Simulation summary

PET-OMat-S+D3(BJ) (machine-learned potential) predicts that In4Se5S (Cm) (+1.2% uniaxial strain along [010]) (remark: without LO-TO splitting) has a highest-frequency Γ mode without LO–TO splitting of 279 cm⁻¹. PBEsol predicts that AgAl4Si (R-3m) (remark: without LO-TO splitting) has a highest-frequency Γ mode without LO–TO splitting of 340 cm⁻¹. r²SCAN predicts that Hf₂Cr₃Mn (No. 166) (+3.6% uniaxial deformation along [11-20]) (remark: without LO-TO splitting) has a highest-frequency Γ mode without LO–TO splitting of 343 cm⁻¹. PET-OMat-S (machine-learned potential) gives Ba2ZnCuP2 (P-6m2) (remark: without LO-TO splitting) a highest-frequency Γ mode without LO–TO splitting of 275 cm⁻¹. HSE06 predicts that CuInTe₂ (No. 160) (remark: without LO-TO splitting) has a highest-frequency Γ mode without LO–TO splitting of 201 cm⁻¹. HSE12s predicts that LaAgNiZn (No. 160) (remark: without LO-TO splitting) has a highest-frequency Γ mode without LO–TO splitting of 174 cm⁻¹. r2SCAN+D3(BJ) gives RbCsCaH₄ (No. 107) (remark: without LO-TO splitting) a highest-frequency Γ mode without LO–TO splitting of 1130 cm⁻¹. HISS predicts that HgZnTe₂ (No. 122) (under an applied pressure of 3 GPa) (remark: without LO-TO splitting) has a highest-frequency Γ mode without LO–TO splitting of 204 cm⁻¹. r²SCAN predicts that MgCd₂S₂Se (No. 119) (under biaxial strain of +0.8% in the (001) plane) (remark: without LO-TO splitting) has a highest-frequency Γ mode without LO–TO splitting of 336 cm⁻¹. PBEsol gives chalcopyrite MgSiP₂ (-1% uniaxial deformation along [110]) (remark: without LO-TO splitting) a highest-frequency Γ mode without LO–TO splitting of 480 cm⁻¹. optPBE-vdW predicts that Sn2Ge5Si (P3m1) (remark: without LO-TO splitting) has a highest-frequency Γ mode without LO–TO splitting of 356 cm⁻¹. SevenNet-l3i5 (machine-learned potential) gives MgIn₂GeN₄ (No. 121) (remark: without LO-TO splitting) a highest-frequency Γ mode without LO–TO splitting of 649 cm⁻¹. PBEsol predicts that Ra2LaOsO6 (Fm-3m) (remark: not the ground state; without LO-TO splitting) has a highest-frequency Γ mode without LO–TO splitting of 746 cm⁻¹. HSE06 predicts that InCuS₂ (No. 156) (remark: without LO-TO splitting) has a highest-frequency Γ mode without LO–TO splitting of 351 cm⁻¹. Experimentally, InCuS2 (I-42d) has a highest zone-centre phonon of 328 cm⁻¹ (infrared spectroscopy). SevenNet-0 (machine-learned potential) gives TiVGe (P-62m) (remark: without LO-TO splitting) a highest-frequency Γ mode without LO–TO splitting of 289 cm⁻¹. MACE-MPA-0 (machine-learned potential) predicts that Ga5P4Sb (I-4m2) (on the lattice of Ga5As4Sb) (remark: without LO-TO splitting) has a highest-frequency Γ mode without LO–TO splitting of 314 cm⁻¹. HSE06 predicts that HfZrCo₂As₂ (No. 115) (remark: without LO-TO splitting) has a highest-frequency Γ mode without LO–TO splitting of 276 cm⁻¹. PBEsol gives TiNbRu₃Ga (No. 38) (+1.5% uniaxial deformation along [001]) (remark: without LO-TO splitting) a highest-frequency Γ mode without LO–TO splitting of 275 cm⁻¹. PBEsol gives KGaGeS₄ (No. 82) (fixed KGaSnS₄ cell) (remark: without LO-TO splitting) a highest-frequency Γ mode without LO–TO splitting of 364 cm⁻¹. rVV10 gives NaH₂N (No. 113) (remark: without LO-TO splitting) a highest-frequency Γ mode without LO–TO splitting of 3267 cm⁻¹. Experimentally, NaH2N (Fddd) has a highest zone-centre phonon of 3258 cm⁻¹ (powder, 295 K, Raman spectroscopy). r²SCAN predicts that In3Al3Sb2As4 (P3m1) (at 3 GPa) (remark: without LO-TO splitting) has a highest-frequency Γ mode without LO–TO splitting of 387 cm⁻¹. PBEsol gives SrIrRhSe6 (P312) (remark: without LO-TO splitting) a highest-frequency Γ mode without LO–TO splitting of 217 cm⁻¹. r²SCAN predicts that Mg₂ZnSeTe₂ (No. 119) (remark: without LO-TO splitting) has a highest-frequency Γ mode without LO–TO splitting of 300 cm⁻¹. HSE06 predicts that TaNi (No. 63) (remark: without LO-TO splitting) has a highest-frequency Γ mode without LO–TO splitting of 291 cm⁻¹.